Task: estimate the DFT-PBEsol result for InAl4Sb5 in Imm2 (remark: doubtful).
Answer: mean electronic relative permittivity 12.79 and long-wavelength refractive index (mean over directions) 3.576

Q: What does DFT-r2SCAN give for chalcopyrite AGS (under uniaxial strain of -1.2% in the [110] direction)?
A: The lowest optical phonon at the zone centre (negative if imaginary) is 33.88 cm⁻¹.

Task: estimate the r²SCAN+D3(BJ)-ATM result for Sr2Hf3O8 in C2/m (remark: doubtful).
Answer: mean electron effective mass 1.36 electron masses

Task: estimate the DFT (LDA) result for ordered In0.25Ga0.25Al0.5Sb in P-4m2.
Answer: lowest optical phonon at the zone centre (negative if imaginary) 41.19 cm⁻¹

Q: What does DFT-r2SCAN give for Y3Zr in Pmm2?
A: The volume is 30.2 Å³ per atom.

Q: What does DFT-PBEsol give for strontium aluminum niobate in I4/m (under uniaxial strain of +1.2% in the [110] direction)?
A: The static dielectric constant is 28.7.
As measured, unstrained SrAl0.5Nb0.5O3 (alloy, Fm-3m) has a static permittivity of 19 (ceramic, microwave frequency, labelled O2, sintered at 1550 C).

Q: What does HSE06+D3(BJ) give for 3R-niobium disulphide (+1% biaxial strain in (0001), no Poisson relaxation) (remark: without LO-TO splitting)?
A: The highest zone-center phonon frequency is 409 cm⁻¹.
In the lab, unstrained NbS2 (3-layer polytype, R3m) shows a highest zone-centre phonon of 450 cm⁻¹ (Raman spectroscopy).

Q: What does WC give for CdHgSeTe in Pm (+1.6% uniaxial strain along [001], other dimensions held)?
A: The calculated band gap is 0.00 eV.

Task: estimate the DFT-HSE06 result for magnesium niobate in Amm2.
Answer: volume 17.0 Å³ per atom
In experiments on MgNb2O6 (Pbcn), the volume is 11.31 Å³/atom (diffraction).

Task: estimate the PET-OMat-S (machine-learned potential) result for IST in Immm (at 1.5 GPa).
Answer: lowest optical phonon at the zone centre (negative if imaginary) 32.18 cm⁻¹

Q: What does DFT-HSE06 give for CsRb2InBr4 in P2/m?
A: The calculated band gap is 4.08 eV.

Task: estimate the HISS result for ordered Ga0.5Al0.5As0.75Sb0.25 in Fmm2.
Answer: volume 24.0 Å³ per atom

Q: What does DFT-r2SCAN give for ordered In0.2Al0.8P0.6As0.4 in I-4m2?
A: The mean electron effective mass is 0.39 electron masses.

Task: estimate the DFT-PBEsol result for Al4InP3Se3 in Pmm2.
Answer: hole mass (harmonic mean over directions) 0.803 m_e, shear modulus (Hill average) 26.36 GPa, Young's modulus (Hill average) 67.48 GPa, Poisson's ratio (Hill average) 0.280 and longitudinal speed of sound in a polycrystal 4.908 km/s

Task: estimate the rSCAN result for MgMnPt2 in Pmmm (at 1.5 GPa).
Answer: calculated band gap 0.00 eV

Task: estimate the DFT-r2SCAN result for Sc3Te2Se in P-3m1 (under uniaxial strain of -4.5% in the [0001] direction).
Answer: lowest optical phonon at the zone centre (negative if imaginary) 101.9 cm⁻¹